Crystal; Symmetry; System; Method; Remark; Volume [Å³/atom]; measured
Cs₂Rb₂HgSb₂; R-3m, No. 166; biaxial ε_∥ = -1%, (0001) plane; DFT-HSE06; -; 52.7; -
C5FeO5; C2/c; at 2 GPa; MACE-MPA-0+D3(BJ) (machine-learned potential); -; 14.3; C5FeO5 (C2/c) at ambient pressure: volume 16.01 Å³/atom (diffraction)
Nb₃VO₈; Pmmm, No. 47; -; DFT-PBEsol; doubtful; 11.3; -
LaZrNO2; Pmma; -; DFT-r2SCAN; -; 14.4; -